compound & space group & case & expt. & theory & remark & result \\
\hline
Na$_2$NiCl$_4$ & I4$_1$/amd, no. 141 & (001)-layered antiferromagnetic order & - & DFT-r2SCAN & - & average volume per atom 22.9 A^3/atom \\
Sr$_2$HfTiO$_6$ & P4/mmm, no. 123 & uniaxial strain ∥ [100]: -3% & - & DFT-PBE & doubtful & m$_h$* (harmonic average over directions) 1.220 m_0 \\
Mg$_2$AlTaO$_6$ & Fm-3m, no. 225 & - & - & DFT-PBEsol & doubtful & m$_h$* (harmonic average over directions) 1.401 m_0 \\
ZrTi$_3$O$_8$ & Cmmm, no. 65 & - & - & GW (G₀W₀@PBE) & - & calculated energy gap 3.38 eV \\
TaAlAs & C2, no. 5 & - & - & PET-OMat-S (machine-learned potential) & - & average volume per atom 16.4 A^3/atom \\
WSSe & P-6m2, no. 187 & (0001)-plane biaxial strain: +1% & - & GFN1-xTB (tight binding) & - & conduction-band effective mass 0.56 m_0 \\
Li$_9$P$_2$N & R-3m, no. 166 & +3% (10-10) biaxial strain, out-of-plane dimension fixed & - & GLLB-SC & doubtful & conduction-band effective mass 0.45 m_0 \\
W$_2$Mo & Fmmm, no. 69 & - & - & PET-MAD-S 1.6 (machine-learned potential) & - & average volume per atom 15.9 A^3/atom \\
zinc-blende aluminium nitride & - & uniaxial strain ∥ [001]: -2% & unstrained AlN (zinc blende, F-43m): band gap 5.34 eV (indirect) & PBE0+D4 & - & calculated energy gap 5.12 eV \\
ScAlN$_2$ & C2/m, no. 12 & (001)-plane biaxial strain: +1% & - & DFT (LDA) & - & E$_{strained}$ − E$_{unstrained}$ 2.890 meV per atom; avg. in-plane stress (+ = tension) 4.732 GPa \\
SnPtSe$_4$ & - & 2D form, +1.5% equibiaxial in-plane strain & - & DFT-PBE & - & IP 5.60 eV \\
Ti$_2$PtPdSi$_2$ & Pmn2$_1$, no. 31 & uniaxial [001] strain of +2.4%, laterally clamped & - & PET-OMat-S (machine-learned potential) & - & E$_{strained}$ − E$_{unstrained}$ 7.956 meV per atom; σ (uniaxial, tension positive) 6.876 GPa \\
Hg$_3$Zn$_3$STe$_5$ & P3m1, no. 156 & - & - & DFT-r2SCAN & - & formation energy from the elements -0.35 eV atom⁻¹ \\
diindium selenide (In$_2$Se) & I4/mmm, no. 139 & - & - & SevenNet-l3i5 (machine-learned potential) & doubtful: it relaxed to a cell whose proportions differ from the given one's by over 8%; without LO-TO splitting & highest-frequency Γ mode without LO–TO splitting 66 cm^-1 \\
InGaAsP & Pmc2$_1$, no. 26 & - & - & DFT-PBE & - & lattice parameter along the a axis 4.125 Å; unit-cell parameter b 7.159 Å; lattice constant c 6.768 Å; D$_{calc}$ 4.826 g cm⁻³; mean distance to the closest neighbouring atom 2.461 Å \\
SrSc$_2$HfO$_6$ & Imm2, no. 44 & - & - & B3LYP & - & calculated energy gap 5.88 eV \\
NiCrO4 & Pnma & - & NiCrO4 (Cmcm): volume 11.57 Å³/atom (diffraction) & DFT-PBEsol & - & average volume per atom 11.2 A^3/atom \\
TaVSe5 & I4mm & - & - & DFT-PBE & - & D(E) averaged from about 0.2 eV below to about 0.2 eV above E$_F$ 0.543 states/eV per atom; spin polarization near the Fermi level 51.37 % \\
zirconium disulphide (ZrS$_2$) & P2$_1$/c, no. 14 & - & - & DFT-PBEsol & doubtful: it includes the strain energy of another functional's geometry & energy per atom referenced to the P42/nmc structure -166.4 meV per atom \\
MoSSe & - & sheet, +3% biaxial strain in its plane & - & DFT-r2SCAN & - & lowest zone-center optical phonon frequency (negative if imaginary) 200.0 cm^-1 \\
La2FeAlO6 & R-3 & -1.2% uniaxial strain along [1-100] & - & DFT-PBEsol & doubtful: the run may have ended in a false, metastable or unconverged electronic or spin state & lattice constant c 12.98 Å; D$_{calc}$ 7.010 g cm⁻³; mean distance to the closest neighbouring atom 2.006 Å; shortest bond length from O to its first coordination sphere 1.886 Å; d$_{max}$ from O to its first coordination shell 1.922 Å \\
PtNiGe$_2$ & Pmc2$_1$, no. 26 & uniaxial [001] strain of +2%, laterally clamped & - & DFT-PBE & - & mean distance to the closest neighbouring atom 2.439 Å; shortest bond length from Pt to its first coordination sphere 2.478 Å; d$_{max}$ from Pt to its first coordination shell 2.963 Å \\
magnesium tin nitride (MgSnN$_2$) & R3m, no. 160 & - & - & DFT (LDA) & - & elastic stiffness coefficient c$_{44}$ 51.82 GPa \\
LiAlO2 & P63/mmc & - & LiAlO2 (phase not stated): density 2.615 g/cm³ & DFT-PBE & - & D$_{calc}$ 2.738 g cm⁻³; mean distance to the closest neighbouring atom 1.808 Å; lattice parameter along the a axis 2.896 Å; lattice constant c 11.01 Å; shortest distance between aluminum and a neighbouring atom 1.942 Å \\